Relaxed structures from a DFT study of Re on Si's site in Si2CN4 (Aea2)

They can include metastable forms and reference structures, such as a clean host or a free molecule. Learned potentials proposed many of the starting structures, and made any amorphous part.

A periodic cell (C12N48ReSi23, charge -3), relaxed in DD-RSH-CAM with forces of up to 0.17 eV/Å left:
84
Lattice="10.9346 0 0 5.4673 -6.963 -7.2743 5.4673 6.963 -7.2743" pbc="T T T"
C 16.438 -0.044 -14.315
C 10.68 0.026 -14.125
C 13.623 -0.048 -11.97
N 13.511 1.136 -11.954
N 13.742 -1.238 -11.942
N 19.326 -1.194 -11.858
C 19.145 -0.013 -11.896
N 18.935 1.158 -11.875
N 11.723 3.143 -11.214
Si 13.077 -4.219 -9.775
N 16.005 -1.107 -9.809
Si 10.392 -2.887 -9.691
Si 15.796 -2.821 -9.719
C 16.302 0.027 -9.653
Si 16.954 2.81 -9.691
Si 8.756 4.133 -9.666
Si 14.234 4.076 -9.66
Si 7.587 -4.119 -9.625
Si 11.516 2.753 -9.599
N 10.78 -1.24 -9.517
N 16.587 1.184 -9.502
C 10.975 -0.068 -9.444
N 11.167 1.107 -9.333
N 14.215 -3.187 -9.122
N 17.065 -3.62 -8.996
N 11.601 -3.861 -8.949
N 8.908 -3.235 -8.912
N 13.018 3.143 -8.857
N 7.523 3.169 -8.93
N 10.256 3.714 -8.89
N 15.739 3.761 -8.913
Si 14.23 -2.777 -7.425
Si 11.541 -4.184 -7.257
N 13.479 -1.2 -7.302
Si 7.651 2.77 -7.269
Si 8.799 -2.844 -7.232
Si 13.167 2.783 -7.196
Si 10.395 4.102 -7.232
Si 15.897 4.202 -7.239
N 8.724 -1.135 -7.101
C 8.354 -0.006 -7.09
C 13.504 -0.026 -7.135
N 11.213 -5.842 -7.031
Re 5.648 -2.88 -7.002
N 5.746 -1.26 -6.97
N 8.041 1.147 -7.045
N 5.36 5.747 -6.956
N 10.73 5.75 -7.01
N 13.494 1.158 -6.924
N 5.126 -5.78 -6.725
N 13.057 -3.794 -6.54
N 10.322 -3.254 -6.492
N 6.134 3.117 -6.536
N 11.635 3.174 -6.485
N 8.874 3.73 -6.525
N 14.376 3.753 -6.483
N 7.591 -3.651 -6.438
Si 13.226 -4.137 -4.86
Si 5.941 2.739 -4.883
Si 8.678 4.096 -4.861
Si 7.684 -4.155 -4.85
Si 10.444 -2.867 -4.823
Si 11.454 2.802 -4.815
Si 14.193 4.122 -4.824
Si 5.078 -2.787 -4.719
N 10.73 -1.206 -4.603
C 10.93 -0.031 -4.63
N 5.566 1.127 -4.593
N 11.123 1.145 -4.62
C 5.433 -0.037 -4.347
N 7.45 3.101 -4.163
N 11.714 -3.75 -4.082
N 12.968 3.169 -4.074
N 4.758 3.716 -4.082
N 10.184 3.721 -4.137
N 8.972 -3.294 -4.032
N 3.501 -3.237 -4.041
N 5.286 -1.179 -4.033
N 7.959 1.099 -2.28
N 8.373 -1.246 -2.19
C 8.174 -0.073 -2.249
C 2.679 -0.014 -2.17
N 2.462 1.157 -2.177
N 2.9 -1.194 -2.136

A periodic cell (C12N48ReSi23, charge -4, net moment 1 μB), relaxed in DD-RSH-CAM with forces of up to 0.11 eV/Å left:
84
Lattice="10.9346 0 0 5.4673 -6.963 -7.2743 5.4673 6.963 -7.2743" pbc="T T T"
C 11.084 -0.126 -14.301
C 16.369 -0.012 -14.323
N 13.711 -1.128 -11.989
C 13.602 0.063 -11.996
N 13.49 1.248 -11.96
N 19.29 -1.229 -11.854
C 19.109 -0.054 -11.877
N 18.917 1.128 -11.848
N 15.651 -3.041 -11.262
Si 13.133 -4.107 -9.669
Si 10.471 -2.814 -9.7
Si 11.493 2.846 -9.693
Si 8.782 4.167 -9.679
Si 14.198 4.151 -9.673
N 10.964 -1.188 -9.572
N 15.681 -0.865 -9.577
C 11.056 -0.001 -9.56
Si 16.95 2.898 -9.639
Si 7.796 -4.206 -9.537
Si 15.798 -2.618 -9.539
C 16.18 0.199 -9.469
N 11.152 1.187 -9.518
N 16.688 1.278 -9.324
N 11.613 -3.827 -8.918
N 9.012 -3.082 -8.916
N 14.188 -3.05 -8.904
N 12.982 3.205 -8.908
N 7.516 3.293 -8.903
N 10.253 3.734 -8.895
N 15.7 3.819 -8.901
Re 16.947 -4.123 -8.124
Si 8.777 -2.74 -7.261
Si 11.447 -4.164 -7.239
Si 14.149 -2.82 -7.209
Si 13.055 2.82 -7.195
Si 7.677 2.884 -7.245
Si 10.45 4.085 -7.19
Si 15.832 4.159 -7.204
N 6.083 -6.027 -7.142
N 8.673 -1.036 -7.087
C 8.34 0.101 -7.092
N 13.438 1.161 -7.095
N 8.024 1.25 -7.062
N 10.727 5.78 -7.072
N 11.077 -5.792 -6.984
C 13.555 -0.02 -7.017
N 13.665 -1.202 -6.901
N 16.017 5.74 -6.84
N 12.944 -3.827 -6.47
N 7.532 -3.53 -6.511
N 10.283 -3.172 -6.479
N 15.628 -3.198 -6.528
N 6.164 3.194 -6.503
N 14.358 3.671 -6.457
N 8.897 3.8 -6.476
N 11.636 3.218 -6.427
Si 7.647 -4.054 -4.942
Si 4.928 -2.862 -4.921
N 10.879 1.151 -4.909
Si 13.142 -4.181 -4.808
Si 10.411 -2.826 -4.811
Si 6.012 2.809 -4.841
Si 14.17 4.066 -4.798
Si 8.732 4.209 -4.81
C 5.473 -0.019 -4.657
C 10.823 -0.018 -4.711
N 5.72 1.152 -4.657
N 5.237 -1.183 -4.616
N 10.763 -1.204 -4.537
Si 11.369 2.651 -4.185
N 6.176 -3.722 -4.08
N 3.447 -3.246 -4.059
N 8.908 -3.203 -4.056
N 7.498 3.22 -4.072
N 4.787 3.738 -4.08
N 11.644 -3.766 -4.046
N 13.025 3.14 -3.972
N 11.265 2.035 -2.502
C 3.092 0.034 -2.274
N 3.193 1.212 -2.331
N 3.021 -1.166 -2.2
N 8.345 -1.163 -2.212
C 8.197 0.022 -2.22
N 8.018 1.199 -2.196

A periodic cell (C12N48ReSi23, charge -1, net moment 2 μB), relaxed in DD-RSH-CAM with forces of up to 0.18 eV/Å left:
84
Lattice="10.9346 0 0 5.4673 -6.963 -7.2743 5.4673 6.963 -7.2743" pbc="T T T"
C 16.396 0.02 -14.345
N 19.345 -1.156 -11.929
N 13.868 -1.129 -11.865
C 13.602 0.037 -11.906
C 19.156 0.021 -11.946
N 13.342 1.199 -11.894
N 18.964 1.198 -11.922
Si 7.776 -4.205 -9.793
Si 13.17 -4.163 -9.659
Si 15.931 -2.885 -9.694
Si 10.431 -2.804 -9.692
Si 11.431 2.848 -9.675
Si 16.912 2.754 -9.688
Si 14.197 4.124 -9.676
Si 8.663 4.125 -9.607
N 10.743 -1.155 -9.497
C 16.404 -0.068 -9.478
C 10.931 0.021 -9.5
N 16.602 1.106 -9.508
N 11.118 1.197 -9.464
N 16.201 -1.238 -9.403
N 17.191 -3.884 -9.207
N 8.942 -3.239 -8.954
N 11.673 -3.727 -8.913
N 7.463 3.131 -8.892
N 12.929 3.24 -8.919
N 15.677 3.66 -8.927
N 10.192 3.758 -8.893
N 14.456 -3.321 -8.834
N 16.608 -6.061 -7.594
Re 5.673 -4.105 -7.336
Si 8.71 -2.85 -7.286
N 13.505 -1.128 -7.343
Si 13.106 2.87 -7.256
Si 15.912 4.043 -7.262
C 5.571 6.733 -7.311
Si 11.462 -4.121 -7.248
Si 14.112 -2.692 -7.235
N 8.456 -1.179 -7.154
C 13.48 0.054 -7.201
Si 7.669 2.766 -7.225
Si 10.364 4.168 -7.24
N 11.148 -5.772 -7.053
C 8.284 -0.009 -7.09
N 8.134 1.171 -6.988
N 13.432 1.23 -7.04
N 5.518 5.567 -6.953
N 10.715 5.811 -7.05
N 7.478 -3.69 -6.49
N 12.946 -3.712 -6.472
N 10.22 -3.206 -6.5
N 6.147 3.025 -6.484
N 11.607 3.242 -6.498
N 8.856 3.793 -6.494
N 14.373 3.772 -6.537
N 15.557 -2.763 -6.342
Si 7.597 -4.098 -4.863
Si 14.24 4.168 -4.884
Si 13.122 -4.122 -4.816
Si 10.371 -2.824 -4.83
Si 6.025 2.813 -4.795
Si 11.48 2.834 -4.831
Si 8.729 4.195 -4.829
Si 4.856 -2.681 -4.689
N 10.726 -1.175 -4.62
C 10.929 0.003 -4.649
N 11.132 1.179 -4.646
N 5.718 1.202 -4.436
C 5.443 0.051 -4.344
N 5.172 -1.099 -4.184
N 13.043 3.178 -4.178
N 11.603 -3.781 -4.071
N 6.113 -3.692 -4.054
N 8.872 -3.207 -4.066
N 4.795 3.789 -4.089
N 10.233 3.789 -4.104
N 3.364 -3.184 -3.991
N 7.525 3.239 -4.043
N 2.771 1.138 -2.362
C 2.781 -0.041 -2.224
C 8.233 -0.018 -2.196
N 7.984 1.148 -2.207
N 2.805 -1.224 -2.053
N 8.473 -1.183 -2.149

A periodic cell (C12N48ReSi23, charge -1), relaxed in HSE06 with forces of up to 0.17 eV/Å left:
84
Lattice="10.9346 0 0 5.4673 -6.963 -7.2743 5.4673 6.963 -7.2743" pbc="T T T"
C 16.399 0.02 -14.338
N 19.333 -1.176 -11.933
N 13.846 -1.143 -11.857
C 13.634 0.04 -11.89
C 19.156 0.011 -11.923
N 13.419 1.218 -11.867
N 18.974 1.194 -11.861
Si 13.165 -4.154 -9.706
Si 7.729 -4.141 -9.741
Si 15.912 -2.871 -9.683
Si 10.451 -2.802 -9.734
Si 16.941 2.768 -9.707
Si 11.447 2.852 -9.72
Si 8.691 4.15 -9.655
Si 14.216 4.129 -9.694
N 10.815 -1.164 -9.528
C 10.953 0.025 -9.528
C 16.408 -0.047 -9.455
N 16.64 1.131 -9.47
N 11.09 1.216 -9.481
N 16.172 -1.216 -9.39
N 17.165 -3.812 -9.076
N 11.661 -3.758 -8.953
N 8.954 -3.176 -8.991
N 12.952 3.212 -8.957
N 14.392 -3.24 -8.928
N 7.499 3.152 -8.926
N 15.706 3.687 -8.946
N 10.223 3.79 -8.938
Si 11.481 -4.125 -7.277
Si 8.77 -2.826 -7.316
Si 14.124 -2.73 -7.294
N 13.46 -1.173 -7.267
Si 7.695 2.782 -7.259
Si 13.105 2.838 -7.285
Si 15.906 4.007 -7.269
Si 10.384 4.166 -7.269
N 15.961 -6.036 -7.173
Re 5.765 -4.283 -7.177
C 13.466 0.019 -7.167
N 8.459 -1.173 -7.11
C 8.325 0.012 -7.083
C 16.168 6.722 -7.055
N 11.104 -5.758 -7.047
N 8.217 1.205 -7.006
N 13.448 1.208 -7.032
N 10.761 5.797 -7.032
N 5.478 5.547 -6.881
N 14.364 3.747 -6.552
N 12.987 -3.78 -6.516
N 7.593 -3.748 -6.549
N 10.282 -3.152 -6.531
N 6.154 2.991 -6.525
N 11.608 3.212 -6.522
N 8.863 3.829 -6.527
N 15.589 -2.835 -6.435
Si 7.638 -4.095 -4.9
Si 14.234 4.15 -4.889
Si 13.134 -4.135 -4.842
Si 10.398 -2.812 -4.848
Si 4.877 -2.705 -4.768
Si 6.033 2.804 -4.83
Si 11.48 2.84 -4.84
Si 8.745 4.194 -4.847
N 10.775 -1.178 -4.581
C 10.945 0.011 -4.617
N 11.114 1.198 -4.607
C 5.452 0.037 -4.38
N 5.683 1.207 -4.435
N 5.221 -1.132 -4.25
N 13.029 3.176 -4.152
N 11.611 -3.795 -4.1
N 6.124 -3.723 -4.12
N 8.886 -3.176 -4.092
N 7.539 3.212 -4.099
N 4.813 3.797 -4.132
N 10.256 3.815 -4.113
N 3.378 -3.166 -4.046
C 2.76 -0.003 -2.18
C 8.241 -0.014 -2.196
N 2.689 1.189 -2.227
N 8.01 1.16 -2.238
N 2.83 -1.199 -2.083
N 8.465 -1.191 -2.113

A periodic cell (C12N48ReSi23, charge -1), relaxed in DD-RSH-CAM with forces of up to 0.16 eV/Å left:
84
Lattice="10.9346 0 0 5.4673 -6.963 -7.2743 5.4673 6.963 -7.2743" pbc="T T T"
C 16.395 0.018 -14.355
N 19.36 -1.164 -11.961
N 13.869 -1.132 -11.887
C 13.636 0.04 -11.907
C 19.159 0.011 -11.95
N 13.402 1.207 -11.881
N 18.952 1.184 -11.896
Si 13.167 -4.151 -9.691
Si 7.726 -4.129 -9.736
Si 15.899 -2.853 -9.691
Si 10.448 -2.805 -9.718
Si 11.448 2.848 -9.705
Si 16.943 2.774 -9.699
Si 14.214 4.133 -9.678
Si 8.692 4.152 -9.644
N 10.782 -1.157 -9.536
C 10.949 0.022 -9.533
C 16.401 -0.034 -9.489
N 16.666 1.129 -9.499
N 11.116 1.203 -9.491
N 16.134 -1.19 -9.438
N 17.173 -3.756 -9.08
N 8.963 -3.201 -8.963
N 11.668 -3.745 -8.935
N 14.399 -3.247 -8.909
N 7.489 3.175 -8.908
N 12.943 3.233 -8.934
N 15.692 3.661 -8.93
N 10.215 3.771 -8.92
Si 11.482 -4.128 -7.265
Si 8.771 -2.831 -7.293
Si 14.13 -2.738 -7.275
N 13.522 -1.162 -7.268
Si 7.691 2.777 -7.251
Si 13.099 2.838 -7.271
Si 15.895 3.984 -7.259
Si 10.379 4.168 -7.259
N 16.015 -6.063 -7.154
Re 5.782 -4.285 -7.197
C 13.483 0.022 -7.171
N 11.128 -5.771 -7.069
N 8.492 -1.167 -7.131
C 8.32 0.004 -7.104
N 10.728 5.807 -7.052
C 16.187 6.7 -7.054
N 8.171 1.186 -7.036
N 13.421 1.204 -7.043
N 5.455 5.524 -6.904
N 12.975 -3.762 -6.5
N 7.588 -3.717 -6.505
N 10.278 -3.173 -6.512
N 6.163 3.011 -6.508
N 11.61 3.233 -6.507
N 14.366 3.72 -6.529
N 8.869 3.8 -6.511
N 15.579 -2.877 -6.409
Si 7.651 -4.09 -4.87
Si 14.233 4.15 -4.878
Si 13.138 -4.135 -4.835
Si 10.405 -2.806 -4.839
Si 4.88 -2.714 -4.755
Si 6.031 2.802 -4.82
Si 11.478 2.844 -4.834
Si 8.737 4.192 -4.843
N 10.747 -1.16 -4.609
C 10.944 0.018 -4.635
N 11.14 1.194 -4.623
N 5.704 1.192 -4.476
C 5.451 0.034 -4.417
N 5.199 -1.123 -4.291
N 11.628 -3.765 -4.081
N 6.139 -3.705 -4.094
N 8.906 -3.19 -4.066
N 7.525 3.23 -4.078
N 13.016 3.203 -4.137
N 4.8 3.773 -4.109
N 10.238 3.795 -4.105
N 3.391 -3.189 -4.025
C 2.743 0.001 -2.202
C 8.245 -0.009 -2.205
N 2.63 1.184 -2.25
N 7.997 1.155 -2.242
N 2.853 -1.187 -2.11
N 8.489 -1.176 -2.134
